Computed values

B2 SrS, under 3 GPa pressure by SOGGA11-X => calculated Eg (direct) 4.591 eV [experimental value: SrS (NaCl structure, Fm-3m) at ambient pressure: smallest direct gap = 4.83 eV (2 K, at X)]
ZrTe₂ (space group I-42d) by GGA-PBEsol => ρ 5.226 g cm⁻³, ⟨dNN⟩ 2.743 Å, lattice constant a 6.196 Å, lattice constant c 11.47 Å, mean Zr-site bond distance (CN = 4) 2.743 Å [experimental value: ZrTe2 (P-3m1): density = 6.38 g/cm³]
L10 VRh by MACE-MPA-0 (machine-learned potential) => cell volume per atom 13.7 A^3/atom [experimental value: volume = 13.58 Å³/atom (diffraction)]
Cu4Al (space group P213), -2% biaxial strain in the (110) plane by GGA-PBEsol => strain energy Es 7.358 meV/atom, mean in-plane stress (negative in compression) -4.838 GPa
ordered Cd₀.₃₇₅Hg₀.₁₂₅Zn₀.₅Te (space group R3m) by WC => calculated Eg (direct) 0.417 eV
Au₃TaTe₄ (space group P-42m), biaxially strained by +1% in the (001) plane by r2SCAN-L => density of states N(E) averaged over approximately EF ± 0.2 eV 0.086 states/eV per atom
SiW₂AlC₂ (space group P6₃/mmc) by HSE => density of states N(E) averaged over approximately EF ± 0.4 eV 0.329 states/eV per atom
C2N2O2Se (space group Pnma), at 1 GPa by r2SCAN+D3(BJ) => cell volume per atom 14.4 A^3/atom
ordered In₀.₄Ga₀.₆P (space group Cm) by HSE => lattice constant a 13.19 Å, lattice parameter b 3.974 Å, lattice constant c 9.773 Å, ρ 4.413 g cm⁻³, ⟨dNN⟩ 2.401 Å, lattice angle β of the conventional cell 119.2 degrees
ZnInSnN₃ (space group Cc) by r2SCAN+rVV10 => calculated Eg (direct) 0.335 eV
Ta₂Ir₂Al (space group P4/mbm), at the lattice parameters of Ta₂Co₂Al by r²SCAN => density of states N(E) averaged over approximately EF ± 0.2 eV 0.462 states/eV per atom
Hf₅P₄ (space group I4/m) by HSE => density of states N(E) averaged over approximately EF ± 0.2 eV 0.414 states/eV per atom